First-principles data

| formula | space group | system | measured | theory | remark | result |
|---|---|---|---|---|---|---|
| β-TaNO | P21/c | - | - | DFT-PBEsol | - | mean electronic relative permittivity 8.876; long-wavelength refractive index (mean over directions) 2.979 |
| CdNaCsO2 | C2/m | - | - | r2SCAN+D3(BJ)-ATM | - | mean electronic relative permittivity 3.721; long-wavelength refractive index (mean over directions) 1.929 |
| In2MgSeS3 | P1 | - | - | DFT (r2SCAN) | - | mean electronic relative permittivity 5.093; long-wavelength refractive index (mean over directions) 2.257 |
| Al2Au2SeS3 | P1 | - | - | DFT (r2SCAN) | - | mean electronic relative permittivity 7.908; long-wavelength refractive index (mean over directions) 2.812 |
| Ruddlesden-Popper distrontium titanate | - | - | electronic permittivity 4.5 (powder, infrared reflectivity fit) | DFT (r2SCAN) | - | mean electronic relative permittivity 4.549; long-wavelength refractive index (mean over directions) 2.133; birefringence (extraordinary less ordinary index) -0.052 |
| indium sulphide | R-3 | - | In2S3 (I41/amd): electronic permittivity 6.5; In2S3 (γ, P-3m1): refractive index 3.06 (300 K, As-doped) | DFT (r2SCAN) | doubtful | mean electronic relative permittivity 7.317; long-wavelength refractive index (mean over directions) 2.705 |
| zinc aluminate spinel | Fd-3m | (110) biaxial strain, ε = -3% | unstrained ZnAl2O4 (gahnite, Fd-3m): refractive index 1.8 (at 589 nm, approximate value) | AM05+U | - | mean electronic relative permittivity 3.307; long-wavelength refractive index (mean over directions) 1.818 |
| Pd2RbCs3Te4 | C2 | - | - | DFT (r2SCAN) | doubtful: the k-mesh, or the interpolation on it, may be too coarse | mean electronic relative permittivity 6.512 |
| KTaO3 | Pm-3m | +2.4% shear strain between [001] and [110] | unstrained KTaO3 (Pm-3m): electronic permittivity 4.592; unstrained KTaO3 (cubic perovskite, Pm-3m): refractive index 2.24 (at 633 nm, 298 K) | DFT (r2SCAN) | - | mean electronic relative permittivity 4.913; long-wavelength refractive index (mean over directions) 2.216 |
| Cs3SO4F | P-43m | - | - | DFT-PBEsol | - | mean electronic relative permittivity 2.470; long-wavelength refractive index (mean over directions) 1.572; birefringence (extraordinary less ordinary index) 0.000 |
| boron arsenate | F-43m | using the BNbO4 cell parameters | unstrained BAsO4 (tetragonal, I-4): refractive index 1.68 (at 589 nm) | DFT (r2SCAN) | - | mean electronic relative permittivity 2.709; long-wavelength refractive index (mean over directions) 1.646; birefringence (extraordinary less ordinary index) 0.000 |
| CsRbCd2P2 | P4mm | - | - | DFT-PBEsol | doubtful | mean electronic relative permittivity 8.971; long-wavelength refractive index (mean over directions) 2.995 |
| Zn7MgS2O6 | P3m1 | - | - | r2SCAN+D4 | - | mean electronic relative permittivity 4.455; long-wavelength refractive index (mean over directions) 2.111 |
| MgZn4SeTe4 | R3m | at 4 GPa | - | DFT-PBEsol | doubtful | mean electronic relative permittivity 8.037; long-wavelength refractive index (mean over directions) 2.835 |
| InFrS2 | C2/c | - | - | DFT-PBEsol | - | mean electronic relative permittivity 4.116; long-wavelength refractive index (mean over directions) 2.029 |
| SnTiLi4N4 | C2/m | - | - | PBEsol+U | - | mean electronic relative permittivity 7.498; long-wavelength refractive index (mean over directions) 2.738 |